1. YZrCoNiAl in Pmm2, 1 + 1 superlattice: r²SCAN+rVV10 density of states within about 0.4 eV of the Fermi level 0.879 states/eV per atom
2. Sr2Mg4CuAu in No. 12, 2/2 superlattice: vdW-DF-cx density of states within about 0.4 eV of the Fermi level 0.570 states/eV per atom
3. CoZnSn in No. 38: SCAN density of states within about 0.4 eV of the Fermi level 0.580 states/eV per atom
4. C15 TaV2: vdW-DF2 density of states within about 0.4 eV of the Fermi level 1.475 states/eV per atom, shear modulus (Hill average) 42.94 GPa, Young's modulus (Hill average) 119.4 GPa, elastic constant C11 239.1 GPa, elastic constant C12 153.3 GPa, elastic constant C44 42.97 GPa [experiment: shear modulus = 47.8 GPa (10 K, resonant ultrasound spectroscopy); TaV2 (alloy, Im-3m): Young's modulus = 143.8 GPa (295 K, resonant ultrasound spectroscopy)]
5. TiS2 in No. 194: LDA density of states within about 0.4 eV of the Fermi level 0.528 states/eV per atom
6. W4RuRhAg2 in No. 123, 1/1 superlattice: HSEsol density of states within about 0.4 eV of the Fermi level 0.526 states/eV per atom
7. Ir2In3 in No. 164: LAK density of states within about 0.4 eV of the Fermi level 0.501 states/eV per atom
8. Cu3Ni3C2 in R-3, 2 + 2 superlattice: r2SCAN (remark: doubtful: the average over energy may be far from the value at the Fermi level itself, and can even change the other way) density of states within about 0.4 eV of the Fermi level 0.407 states/eV per atom